DFT results

vdW-DF-C09 run on trigonal GeSe2 (space group No. 164) finished: atomic volume = 22.2 Å3/atom
DFT (LDA) run on D023 ZrAl3 (space group No. 139), at 2.5 GPa finished: atomic volume = 16.3 Å3/atom; vs experiment: ZrAl3 (I4/mmm) at ambient pressure: volume = 17.28 Å³/atom (diffraction)